DFT results

In the lab, Al2MgO4 (Fd-3m) shows a formation enthalpy of -2299.3 kJ/mol (spinel, 298 K). DFT-PBE gives normal spinel Al2MgO4 (remark: doubtful: it includes the strain energy of another functional's geometry) a formation energy of -2.96 eV per atom. DFT (LDA) predicts that cubic La3YAl4O12 (lanthanum yttrium aluminum oxide) (space group Im-3m, #229) (remark: doubtful: it includes the strain energy of another functional's geometry) has a formation energy of -3.73 eV per atom. DFT-PBE predicts that cubic CGe7 (space group P-43m, #215) has a density of 5.237 g/cm³, a mean distance to the nearest neighbour of 2.259 Å, a lattice constant a of 5.485 Å, a mean distance from Ge to its 4 nearest neighbours of 2.419 Å and a mean distance from C to its 4 nearest neighbours of 2.134 Å. DFT-PBE gives the (100) surface plane of orthorhombic InGa2Sb3 (indium gallium antimonide) (space group Imm2, #44) (4.4 Å thin film) an electron affinity of 3.55 eV. DFT-PBE predicts that an As_Se center (site 6 of 6) in monoclinic PbHg2Zn3Se6 (lead mercury zinc selenide) (space group Cm, #8) (5.56% As doping) has a lattice constant a of 15.25 Å, a lattice constant b of 4.152 Å, a lattice constant c of 11.35 Å, a mean distance from the doped site to its 4 nearest neighbours of 2.468 Å and a change in volume per atom of -0.040 %. DFT-PBEsol predicts that the (001) surface of CrB (space group Cmcm) (4.4 Å film) (remark: doubtful) has a density of states within about 0.2 eV of the Fermi level of 1.253 states/eV per atom. DFT-PBEsol predicts that a V_Sr× center in tetragonal BaSrSi4 (barium strontium silicide) (space group I-4m2, #119) (supercell size: 30 atoms) has a density of states within about 0.4 eV of the Fermi level of 0.374 states/eV per atom. DFT (LDA) gives orthorhombic CoNi2Si6 (cobalt nickel silicide) (space group Immm, #71) a formation energy of -0.47 eV per atom. Measurements on InSe (layered, R3m) find an electron affinity of 4.45 eV (few layers). PBE+D3(BJ) predicts that a free-standing 2D crystal of rhombohedral InSe (indium selenide) (space group R3m, #160) (3L) has an electron affinity of 4.65 eV. PBEsol+D3(BJ) gives the rutile O2Sn(001) surface (space group P42/mnm, #136) (8.0 Å thin film) (remark: doubtful: it includes the strain energy of another functional's geometry) a surface energy of 2.39 J/m². DFT-PBE predicts that tetragonal AsLu2P3Sc2 (space group I4/mmm, #139) has a density of states within about 0.4 eV of the Fermi level of 0.132 states/eV per atom and an energy of mixing from LuScP2 and LuScAs2 in the P4/mmm structure of 1.381 meV/atom. GFN1-xTB (tight binding) gives a sheet of Si3GeC4 (remark: doubtful: the cell and its end members may not have kept one structure) an energy of mixing from SiC and GeC as such sheets of -27.19 meV/atom. HSE06@PBE predicts that the (11-20) surface of Ag2ClBr (space group R-3m) (5.9 Å film) has a theoretical smallest direct gap of 2.218 eV. DFT-PBE predicts that a free-standing 2D crystal of Sb5Sc3Te12 has a mean distance to the nearest neighbour of 2.945 Å, a height between the outermost atoms of 7.413 Å, a lattice constant a of 8.488 Å, a lattice constant b of 14.80 Å, a mean distance from Sc to its 6 nearest neighbours of 2.981 Å and a mean distance from Sb to its 6 nearest neighbours of 3.099 Å. In experiments on undoped ZrO2 (P21/c), the band gap is 5.5 eV. HSE06@PBE gives a neutral O vacancy in anatase-type ZrO2 (space group I41/amd) (30-atom cell) a theoretical widest gap near the Fermi level of 3.964 eV and a theoretical gap between filled and empty levels of 1.819 eV. DFT-PBE gives the (001) surface plane of krutaite (CuSe2) (6.1 Å thin film) (remark: doubtful: it includes the strain energy of another functional's geometry) a surface energy of 0.09 J/m². DFT-PBEsol gives the B19 AuTi(110) surface (4.9 Å thin film) a surface energy of 1.67 J/m². Measurements on N4Si3 (amorphous) find an electron affinity of 2.1 eV. HSE06@PBE gives the β-N4Si3(0001) surface (5.8 Å thin film) an electron affinity of 3.35 eV. RPBE predicts that a P_O center (site 7 of 8) in monoclinic HfZrTi2O8 (hafnium zirconium titanium oxide) (space group Pm, #6) (1-in-16 replacement) has a net spin moment of the cell of 1.001 μB and a largest spin moment on one atom of 0.344 μB. MACE-MPA-0 (machine-learned potential) gives tetragonal SrAg2O2 (strontium silver oxide) (space group I41/amd, #141) an elastic constant C11 of 76.79 GPa, an elastic constant C12 of 31.13 GPa, an elastic constant C13 of 55.64 GPa, an elastic constant C33 of 175.2 GPa, an elastic constant C44 of -42.33 GPa and a highest zone-centre vibration of the computed cell of 514.2 cm⁻¹. PET-OMat-S (machine-learned potential) predicts that orthorhombic Cu3RhCo2Al6 intermetallic (space group Cmmm, #65) has an elastic Debye temperature of 439.1 K. PET-OMat-S (machine-learned potential) gives orthorhombic AlAsK2NaP (space group Ima2, #46) a bulk modulus of 22 GPa. DFT-PBE gives a (110) slab of ReRh intermetallic (approx. thickness: 10 Å, orientation: {100} (parent cubic basis)) a lattice constant a of 3.811 Å, a lattice constant b of 3.958 Å, a mean distance to the nearest neighbour of 2.614 Å and a height between the outermost atoms of 7.513 Å. DFT-PBEsol predicts that a free-standing 2D crystal of MoReS4 (molybdenum rhenium sulfide) has a density of states within about 0.4 eV of the Fermi level of 0.410 states/eV per atom. DFT-HSE06 gives the (100) surface of ZrTiO4 (space group Pmn21) (3.9 Å film) an ionization energy of 8.66 eV. WC gives a Se_i× center in trigonal Cd4S3Se3Zn2 (space group P3m1, #156) (supercell size: 36 atoms) a theoretical widest gap near the Fermi level of 0.203 eV and a theoretical gap between filled and empty levels of 0.203 eV. DFT-PBEsol gives the (110) surface plane of hafnon (HfO4Si) (9.3 Å thin film) a surface energy of 1.36 J/m². DFT (LDA) predicts that a neutral Cu vacancy in ZrCuSiAs (space group P4/nmm) (32-atom cell) has a density of states within about 0.4 eV of the Fermi level of 0.199 states/eV per atom. DFT-r2SCAN gives the (010) surface plane of monoclinic NbVO5 (niobium vanadium oxide) (space group Cm, #8) (3.7 Å thin film) a surface energy of 0.58 J/m². DFT-r2SCAN gives the (001) surface of NiCoB2 (space group P21/m) (16.0 Å film) a surface energy of 2.41 J/m². DFT-PBE predicts that monoclinic Al3As4In2Sb (space group Cm, #8) has a formation energy of -0.34 eV per atom. DFT (LDA) gives the (010) surface plane of orthorhombic TaWMo2 intermetallic (space group Cmm2, #35) (4.6 Å thin film) a density of states within about 0.2 eV of the Fermi level of 0.994 states/eV per atom.